Sr2Ni7 (space group R-3m)
functional: r2SCAN
average volume per atom: 15 A^3/atom

V<sub>2</sub>In<sub>3</sub>F<sub>9</sub> (space group R-3c, no. 167)
functional: r2SCAN+U
average volume per atom: 17 A^3/atom

Zn<sub>8</sub>Pt<sub>2</sub>Pd (space group Immm, no. 71)
functional: r2SCAN
average volume per atom: 15 A^3/atom

ZrTl<sub>2</sub>I<sub>4</sub>Cl<sub>2</sub> (space group C2/m, no. 12)
functional: r2SCAN+rVV10
average volume per atom: 35 A^3/atom

Am<sub>3</sub>AlCoS<sub>7</sub> (space group P6<sub>3</sub>, no. 173)
functional: r2SCAN
average volume per atom: 21 A^3/atom

BiB<sub>3</sub>S<sub>6</sub> (space group P1, no. 1)
functional: r2SCAN
average volume per atom: 18 A^3/atom

TaTi<sub>2</sub>K<sub>3</sub>O<sub>8</sub> (space group P-3m1, no. 164)
functional: r2SCAN
average volume per atom: 15 A^3/atom

CsV2SbO8 (space group P21/c)
functional: r2SCAN
average volume per atom: 16 A^3/atom

In<sub>3</sub>Cu<sub>2</sub>Y<sub>3</sub> (space group P-62m, no. 189)
functional: r2SCAN
average volume per atom: 23 A^3/atom

C40H28N2NiO6 (space group P-1)
functional: r2SCAN+rVV10
average volume per atom: 9 A^3/atom

AmCaSr<sub>2</sub>O<sub>6</sub> (space group P2<sub>1</sub>/c, no. 14)
functional: r2SCAN
average volume per atom: 15 A^3/atom

AlIn<sub>2</sub>La<sub>6</sub> (space group P-62m, no. 189)
functional: r2SCAN
average volume per atom: 34 A^3/atom

CuBi<sub>3</sub>S<sub>5</sub> (space group C2/m, no. 12)
functional: r2SCAN
average volume per atom: 24 A^3/atom

Mn<sub>3</sub>Cr<sub>2</sub>SnP<sub>6</sub>O<sub>24</sub> (space group P1, no. 1)
functional: r2SCAN+U
average volume per atom: 12 A^3/atom

YFr<sub>3</sub>S<sub>3</sub> (space group C2/m, no. 12)
functional: r2SCAN+rVV10
average volume per atom: 41 A^3/atom

Ta<sub>2</sub>Ca<sub>2</sub>O<sub>7</sub> (space group Cmc2<sub>1</sub>, no. 36)
functional: r2SCAN
average volume per atom: 13 A^3/atom
experimental value: Ta2Ca2O7 (Fd-3m): volume 12.67 Å³/atom (diffraction)

CdCaBaP<sub>2</sub> (space group Cmc2<sub>1</sub>, no. 36)
functional: r2SCAN+rVV10
average volume per atom: 26 A^3/atom

ZnIrNiHf (space group I-4m2, no. 119)
functional: r2SCAN
average volume per atom: 15 A^3/atom

PtLa<sub>6</sub>As<sub>2</sub> (space group P-62m, no. 189)
functional: r2SCAN+rVV10
average volume per atom: 28 A^3/atom

AlPd<sub>9</sub>La<sub>2</sub> (space group Cmmm, no. 65)
functional: r2SCAN
average volume per atom: 18 A^3/atom

Al<sub>3</sub>Pd<sub>4</sub>Ba<sub>2</sub> (space group Cmce, no. 64)
functional: r2SCAN
average volume per atom: 21 A^3/atom

Cu3NiBr8 (space group C2/m)
functional: r2SCAN+U+rVV10
average volume per atom: 24 A^3/atom

C<sub>12</sub>H<sub>26</sub>Cl<sub>2</sub>N<sub>2</sub>O<sub>4</sub>Pd (space group P-1, no. 2)
functional: r2SCAN+rVV10
average volume per atom: 8 A^3/atom
experimental value: volume 8.47 Å³/atom (100 K, diffraction)

Na3Rh3GeO8 (space group R-3m)
functional: r2SCAN
average volume per atom: 11 A^3/atom

Cr<sub>2</sub>EuNaO<sub>8</sub> (space group I-4m2, no. 119)
functional: r2SCAN
average volume per atom: 14 A^3/atom

SnBeK<sub>2</sub>S<sub>4</sub> (space group I-4, no. 82)
functional: r2SCAN+rVV10
average volume per atom: 24 A^3/atom

K2ZrI6 (space group R-3)
functional: r2SCAN+rVV10
average volume per atom: 41 A^3/atom

OsLi<sub>2</sub>RbCl<sub>8</sub> (space group P-1, no. 2)
functional: r2SCAN+rVV10
average volume per atom: 24 A^3/atom

AuCu<sub>3</sub>La<sub>4</sub> (space group Pmm2, no. 25)
functional: r2SCAN
average volume per atom: 26 A^3/atom

GaZr<sub>4</sub>P (space group P4/mcc, no. 124)
functional: r2SCAN
average volume per atom: 19 A^3/atom

AlTaZr<sub>2</sub> (space group Pmmm, no. 47)
functional: r2SCAN
average volume per atom: 20 A^3/atom

MoZrMgO<sub>6</sub> (space group P4<sub>2</sub>nm, no. 102)
functional: r2SCAN
average volume per atom: 12 A^3/atom